Simulation summary

Crystal & Symmetry & System & Theory & Remark & Result & expt. \\
\hline
ordered Mo$_{0.5}$W$_{1.5}$Ta & P4/mmm & - & AM05 & doubtful: it includes the strain energy of another functional's geometry & energy of formation -0.10 eV/atom & - \\
Au & - & [111] axis strained uniaxially by -0.75% & MS0 & - & volume 16.8 Å³/atom & unstrained Au (Fm-3m): volume = 16.88 Å³/atom (293 K, diffraction) \\
NbAs & P4/nmm & - & r²SCAN & without LO-TO splitting & top optical phonon 237 cm-1 & NbAs (body-centred tetragonal, non-centrosymmetric (C4v), I41md): highest zone-centre phonon = 275 cm⁻¹ (single crystal, 300 K, Raman spectroscopy) \\
SrCaIr$_{4}$Ge$_{4}$ & Cmmm & - & HSE & - & bulk modulus 121 GPa & - \\
Ga7NP6 & I-4m2 & - & TM & - & calculated band gap 0.98 eV & - \\
I$_{2}$Br & C2 & [010] axis strained uniaxially by +3% & HSE06+D3 & doubtful: it relaxed to a cell whose proportions differ from the given one's by over 8% & lowest optical phonon at the zone centre (negative if imaginary) 19.07 cm⁻¹ & - \\
Cs2AuCdI & P4/nmm & at 2 GPa & GGA-PBEsol & without LO-TO splitting & top optical phonon 127 cm-1 & - \\
Cs$_{2}$AgCl & Cmcm & - & PET-MAD-S 1.6 (machine-learned potential) & - & energy of formation -1.08 eV/atom & - \\
Sb2SSeTe & P21/m & +2% biaxial strain in the (010) plane & rVV10 & - & energy relative to the unstrained cell 3.705 meV/atom; mean in-plane stress, positive in tension 0.899 GPa & - \\
In & I4/mmm & [001] axis strained uniaxially by +2% & HISS & - & calculated band gap 0.00 eV & unstrained In (I4/mmm): band gap = 0 eV (a metal, no gap) \\
SnSH2 & Cm & on the lattice of GeSH2 & rev-vdW-DF2 & - & lowest optical phonon at the zone centre (negative if imaginary) 92.82 cm⁻¹ & - \\
Ti2ZnGa & P4/mmm & - & HSE & - & lowest optical phonon at the zone centre (negative if imaginary) 132.7 cm⁻¹ & - \\
Ti$_{2}$PdPtZn$_{2}$In$_{2}$ & P-4m2 & - & MS-PBEl & - & density of states within about 0.2 eV of the Fermi level 0.459 states/eV per atom & - \\
Ti$_{3}$Mo$_{2}$Zn & P4/mmm & - & r²SCAN & - & resistivity times mean free path, ρλ (along c) 13.05 10⁻¹⁶ Ω m² & - \\
HfZr3N & Pm-3m & - & MACE-MPA-0 (machine-learned potential) & - & volume 18.8 Å³/atom & - \\
CuAu-ordered Ga2AsSb & P-4m2 & - & SCAN & - & calculated band gap 0.00 eV & GaAs0.5Sb0.5 (alloy, F-43m): band gap = 0.81 eV \\
Sc$_{2}$AuGa$_{3}$ & P3m1 & - & GGA-PBEsol & - & lowest optical phonon at the zone centre (negative if imaginary) 96.13 cm⁻¹ & - \\
delafossite ScCuO$_{2}$ & R-3m & - & r2SCAN+D3(BJ)-ATM & without LO-TO splitting & top optical phonon 707 cm-1 & - \\
W$_{8}$Hg & I4/mmm & [001] axis strained uniaxially by +2.4% & r²SCAN & - & mean transverse strain -0.786 % & - \\
ζ′-Au$_{5}$Sn & - & - & MACE-MPA-0 (machine-learned potential) & without LO-TO splitting & top optical phonon 120 cm-1 & - \\
SrAg$_{2}$PbCl$_{6}$ & R-3 & uniaxial [1-100] strain of +1.5%, laterally clamped & r²SCAN & without LO-TO splitting & top optical phonon 224 cm-1 & - \\
Sr2CaPbTe4 & P2/m & +1% uniaxial strain along [001] & r²SCAN & - & lattice constant a 8.038 Å; lattice constant b 4.649 Å; lattice constant c 8.169 Å; density 5.383 g/cm³; mean distance to the nearest neighbour 3.272 Å; shortest distance from Pb to its first shell of neighbours 3.277 Å & - \\
CsTl$_{2}$InBr$_{4}$ & P2/m & - & DD-r2SCANH & - & calculated band gap 3.75 eV & - \\
Ba$_{2}$GdTaO$_{6}$ & Fm-3m & - & SevenNet-0 (machine-learned potential) & - & volume 15.9 Å³/atom & - \\
HfAuZn2 & F-43m & - & HSE & - & energy of formation -0.29 eV/atom & - \\
In$_{2}$Ga$_{2}$N$_{3}$Sb & Amm2 & - & HSE & - & bulk modulus 71 GPa & - \\
YCuAl5 & P4/mmm & - & GGA-PBEsol & - & density of states within about 0.2 eV of the Fermi level 0.344 states/eV per atom; shear modulus (Hill average) 46.57 GPa; Young's modulus (Hill average) 118.2 GPa; elastic constant C11 167.0 GPa; elastic constant C12 26.20 GPa; elastic constant C13 56.46 GPa & - \\
Pb$_{7}$Sn$_{3}$ & C2/m & - & PET-OMAD-S (machine-learned potential) & without LO-TO splitting & top optical phonon 78 cm-1 & - \\
Ru2CuAl3 & P3m1 & on the lattice of Ag2CuAl3 & GGA-PBEsol & - & density of states within about 0.2 eV of the Fermi level 0.644 states/eV per atom; Drude plasma energy (mean over directions) 3.231 eV; Drude plasma energy (in the basal plane) 3.830 eV; Drude plasma energy (along c) 1.409 eV; resistivity times mean free path, ρλ (mean over directions) 16.02 10⁻¹⁶ Ω m²; resistivity times mean free path, ρλ (in the basal plane) 11.71 10⁻¹⁶ Ω m² & - \\
SnGe2SiO8 & Immm & - & r²SCAN & - & hole mass (harmonic mean over directions) 1.351 m_e; shear modulus (Hill average) 130.8 GPa; Young's modulus (Hill average) 332.4 GPa; Poisson's ratio (Hill average) 0.271; longitudinal speed of sound in a polycrystal 8.316 km/s & - \\
RuCu & Amm2 & - & SevenNet-l3i5 (machine-learned potential) & without LO-TO splitting & top optical phonon 266 cm-1 & - \\
InPS & P2$_{1}$/m & - & GGA-PBEsol & - & lowest optical phonon at the zone centre (negative if imaginary) 46.73 cm⁻¹ & - \\